When HfWSi4 [Amm2] is calculated with MACE-MPA-0 (machine-learned potential), the volume per atom is 15.0 Å³/atom.
When Mo2S8TaW [Imm2] (+3.6% (010) biaxial strain) is calculated with r2SCAN+D3(BJ), the volume per atom is 19.4 Å³/atom.
We ran DFT (PBEsol) on ordered W0.5Mo0.5N [Pmm2] and found that its calculated band-gap energy is 0.00 eV.
When Ni2Sb2SrZr [R3m] is calculated with DFT (PBE), the formation energy per atom is -0.68 eV/atom.
When Au2In [Amm2] is calculated with SCAN, the density of states within about 0.2 eV of the Fermi energy is 0.262 states/eV per atom.
When a 2D slab of Sc2SeTe2 is calculated with HSEsol, the calculated smallest direct gap is 1.986 eV.
We ran r2SCAN+D3(BJ) on ordered SnS1.75Se0.25 [P3m1] and found that its formation energy per atom is -0.56 eV/atom.
We ran DFT (PBE) on ordered Ge0.75Si0.25O2 [P2] (+1% (001) biaxial strain) (remark: doubtful) and found that its directionally averaged hole effective mass (harmonic mean) is 0.927 m0.
We ran DFT (PBEsol) on C3Si2 [R3m] and found that its unit-cell parameter a is 2.803 Å, its lattice parameter c is 41.20 Å, its crystallographic density Dx is 3.276 g/cm³, its average nearest-neighbor distance is 1.736 Å, its distance from silicon to the closest atom in its first coordination shell is 1.771 Å and its longest Si–neighbour distance in the first coordination sphere is 1.955 Å.
As measured, ZrSe2 (P-3m1) has a band gap of 1.18 eV. When ZrSe2 [P42/nmc] is calculated with HSE06@PBE, the calculated band-gap energy is 1.16 eV.
When KLaTi2O6 [Pmm2] is calculated with SevenNet-0 (machine-learned potential), the volume per atom is 12.4 Å³/atom.
We ran DFT (PBE) on LaMnCo [Imma] (+3% biaxial strain in the (001) plane) and found that its density of states within about 0.2 eV of the Fermi energy is 0.931 states/eV per atom, its degree of spin polarisation around EF is -18.14 %, its maximum local spin moment is 2.946 μ_B, its strain energy per atom is 7.158 meV atom⁻¹ and its average in-plane stress (σxx + σyy)/2 (tensile > 0) is 1.919 GPa.
We ran vdW-DF2 on CNTaW [P-6] (remark: doubtful: it includes the strain energy of another functional's geometry) and found that its formation energy per atom is -0.48 eV/atom.
We ran PBE+D3(BJ) on MgAl2S2Se2 [R-3m] (-0.8% biaxial strain in the (0001) plane) and found that its unit-cell parameter a is 3.755 Å, its lattice parameter c is 37.52 Å, its crystallographic density Dx is 3.266 g/cm³, its average nearest-neighbor distance is 2.297 Å, its distance from magnesium to the closest atom in its first coordination shell is 2.547 Å and its longest Mg–neighbour distance in the first coordination sphere is 2.547 Å.
We ran DFT (PBEsol) on ordered Hf0.5Ti0.5Mo [P2/m] and found that its density of states within about 0.2 eV of the Fermi energy is 1.098 states/eV per atom.
When ordered GaP0.5As0.5 [C2] (fixed In2PAs cell) is calculated with DFT (PBE), the average nearest-neighbor distance is 2.610 Å and the mean Ga-site bond distance (CN = 4) is 2.630 Å.